Task: estimate the PET-MAD-S 1.6 (machine-learned potential) result for InAl4PSb4 (space group I-4).
Answer: G_VRH 29.20 GPa, Young's modulus (Voigt–Reuss–Hill average) 74.22 GPa, elastic modulus C11 86.13 GPa, elastic modulus C12 34.52 GPa, elastic modulus C13 40.95 GPa and elastic modulus C33 80.90 GPa

Task: estimate the DFT (r2SCAN) result for CdHg2Te2Se (space group Cmc21).
Answer: volume 33.3 Å3/atom

Q: What does optB88-vdW give for LaHCl2 (space group R3m)?
A: The G_VRH is 18.63 GPa, the Young's modulus (Voigt–Reuss–Hill average) is 46.29 GPa, the elastic modulus C11 is 99.64 GPa, the elastic modulus C12 is 25.92 GPa, the elastic modulus C13 is 12.09 GPa and the elastic modulus C33 is 27.14 GPa.

Q: What does SevenNet-0 (machine-learned potential) give for Ba2MgSbO6 (space group Fm-3m)?
A: The longitudinal wave speed cL in a polycrystal is 5.314 km s⁻¹, the isotropic aggregate VS is 2.872 km s⁻¹ and the Debye characteristic temperature from elastic data is 393.8 K.

Q: What does DFT (r2SCAN) give for ordered InSe0.5S0.5 (space group Pmn21)?
A: The a-axis length is 4.051 Å, the lattice parameter b is 4.801 Å, the lattice parameter c is 10.85 Å, the crystal density is 5.363 g/cm3 and the average nearest-neighbor distance ⟨dNN⟩ is 2.568 Å.

Q: What does HISS give for Re2CoAl3 (space group P4/mmm)?
A: The computed bandgap energy is 0.00 eV.

Task: estimate the PET-OMAD-S (machine-learned potential) result for Mo3Ag (space group Cmmm).
Answer: bulk modulus B0 213 GPa

Task: estimate the DFT (r2SCAN) result for D019 Fe3Sn (space group P63/mmc) (-1.2% biaxial strain in the (0001) plane).
Answer: density of states N(E) averaged over approximately EF ± 0.2 eV 0.522 states/eV per atom, near-EF spin polarization -30.58 %, highest spin moment of any atom 2.775 μB, energy relative to the unstrained structure 3.209 meV/atom and mean in-plane stress σ∥ (positive = tensile) -3.161 GPa
Experimentally, unstrained Fe3Sn (P63/mmc) has an ordered moment of 2.2 μB (for Fe, saturation magnetisation).

Q: What does DFT (PBEsol) give for MgV2O6 (space group C2/m)?
A: The heat of formation is -2.53 eV/atom.
When MgV2O6 (C2/m) is measured, the formation enthalpy is -526.19 kcal/mol, or -2.5353 eV/atom (298 K).

Q: What does HISS give for Cu2ZnGeTe4 (space group I-42m) (-4.5% uniaxial strain along [110])?
A: The computed smallest direct gap is 0.780 eV, the energy relative to the unstrained structure is 14.01 meV/atom and the axial stress under uniaxial loading (tensile positive) is -3.855 GPa.

Task: estimate the LDA (VWN) result for pyroxene-type BiGaO3.
Answer: computed smallest direct gap 1.976 eV

Task: estimate the AM05 result for Mg3Cu2Ag3 (space group P-62m).
Answer: heat of formation -0.08 eV/atom